DFT results

At the SevenNet-l3i5 (machine-learned potential) level, Be5Ti in P6/mmm (remark: without LO-TO splitting) shows a highest zone-center phonon frequency of 761 cm-1.
At the PET-OMat-S (machine-learned potential) level, AlGaP2Te6Se2 in P1, no. 1 shows a transverse speed of sound in a polycrystal of 1.397 km/s and an elastic Debye temperature of 143.7 K.
According to DFT-r2SCAN, Sr3SiO5 in I4/mcm, no. 140 has a volume of 14 Å³/atom. When Sr3SiO5 (P4/ncc) is measured, the volume is 14.45 Å³/atom (diffraction).
According to DFT-r2SCAN, MgBeZn2Se4 in P3m1, no. 156 has a hole mass (harmonic mean over directions) of 0.450 m_e.
At the DFT (LDA) level, RbGeH3 in P21/m, no. 11 shows a volume of 16 Å³/atom.
According to DFT-HSE06, PbGaAlTe4 in P4/nbm, no. 125 has a calculated smallest direct gap of 1.130 eV.
According to DFT-r2SCAN, Hf2ZrCuN in P4/mmm, no. 123 has a density of 10.47 g/cm³, a mean distance to the nearest neighbour of 2.361 Å, a lattice constant a of 4.349 Å, a lattice constant c of 4.410 Å and a mean distance from the Cu site to its 12 nearest neighbours of 3.089 Å.
At the PET-OMat-S (machine-learned potential) level, YNi4Ge in Cmmm, no. 65 shows a volume of 14 Å³/atom.
According to DFT-r2SCAN, Rh3NiGa2 in P-3m1 (+2.25% shear strain between [0001] and [11-20]) (remark: without LO-TO splitting) has a highest zone-center phonon frequency of 244 cm-1.
According to DFT-PBEsol, NiTa2S6 in P42/mnm, no. 136 has a density of states within about 0.4 eV of the Fermi level of 0.470 states/eV per atom and a highest zone-centre vibration of the computed cell of 447.9 cm⁻¹.
According to r2SCAN+D3(BJ), ordered Bi2Te0.75S2.25 in Pm, no. 6 has a mean distance from S to its nearest neighbour of 2.641 Å and a mean distance from Te to its nearest neighbour of 3.006 Å.
At the HSEsol level, LaAgIn5 in P4/mmm shows an elastic constant C33 of 106.1 GPa, an elastic constant C44 of 18.90 GPa, a Poisson's ratio (Hill average) of 0.315, a longitudinal speed of sound in a polycrystal of 3.491 km/s, a transverse speed of sound in a polycrystal of 1.815 km/s and an elastic Debye temperature of 206.9 K.
According to DFT-HSE06, TaW2MoAs4 in Amm2, no. 38 has a calculated band gap of 0.0 eV.
At the PET-MAD-S 1.6 (machine-learned potential) level, Ta3HfC4 in Pmmm, no. 47 shows a formation energy of -0.8 eV/atom.
According to rVV10, MnGe2I6 in C2/m, no. 12 has a formation energy of -0.7 eV/atom.
At the DFT-PBEsol level, B5N2PAs2 in R3m, no. 160 shows a formation energy of -0.1 eV/atom.
According to AM05, zinc-blende BeO ((110) plane strained biaxially by +2%, remaining dimensions unchanged) has a calculated band gap of 6.6 eV. Measurements on unstrained BeO (P63mc) find a band gap of 10.6 eV.
According to PET-OMat-S (machine-learned potential), ordered Ga0.75Al0.25N in Amm2, no. 38 (under uniaxial strain of +1.5% in the [001] direction) has a volume of 12 Å³/atom.
At the DFT-r2SCAN level, ScAgTe2 in P-3m1, no. 164 (remark: without LO-TO splitting) shows a highest zone-center phonon frequency of 228 cm-1.
At the DFT (LDA) level, KRhTe2 in R-3m, no. 166 shows a calculated band gap of 0.4 eV.
At the DFT-PBEsol level, cubic RbTaO3 (in the KTaO3 lattice) (remark: doubtful: two programs disagree under PBEsol) shows a lowest optical phonon at the zone centre (negative if imaginary) of 83.60 cm⁻¹.
According to DFT (LDA), Mo3Ir in Pm-3n (+1% uniaxial strain along [111]) has a density of states within about 0.2 eV of the Fermi level of 1.144 states/eV per atom.
According to PBE0-1/3, GaGeTe in C2/m, no. 12 (+2.25% [100] uniaxial strain, lateral dimensions fixed) has a calculated smallest direct gap of 1.506 eV.
According to r2SCAN+SOC, In2B2P3Sb in R3m, no. 160 has a formation energy of 0.0 eV/atom.
At the DFT (LDA) level, Ga2Al2P3Sb in Cmm2, no. 35 shows a mean electron effective mass of 0.18 m_e.
At the PBEsol+D3(BJ) level, HgTl2PbBr4 in C2/m, no. 12 shows a hole mass (harmonic mean over directions) of 0.507 m_e.
At the optB86b-vdW level, Li3Cr2MoO6 in C2/m, no. 12 (remark: doubtful: it includes the strain energy of another functional's geometry) shows a formation energy of -2.1 eV/atom.
At the HSE06+BSE level, orthorhombic LaGaO3 in Pnma, no. 62 (under +3.6% shear between [100] and [010]) shows a refractive index at 589 nm with excitons of 2.169.
At the DFT-HSE06 level, Cs2AsF5 in I4mm (remark: without LO-TO splitting) shows a highest zone-center phonon frequency of 618 cm-1.
At the DFT-PBEsol level, PdNi2InSb in P3m1 (at 2.5 GPa) shows a lowest optical phonon at the zone centre (negative if imaginary) of 91.27 cm⁻¹.
According to DFT-HSE06, TaMoRu3Ir3 in P-6m2, no. 187 (remark: doubtful: it includes the strain energy of another functional's geometry) has a formation energy of -0.5 eV/atom.
At the DFT-PBEsol level, ordered ZnS0.5Te0.5 in P-4m2, no. 115 (under uniaxial strain of -1.6% in the [001] direction) shows an energy relative to the unstrained cell of 1.046 meV/atom and a uniaxial stress, positive in tension of -0.738 GPa.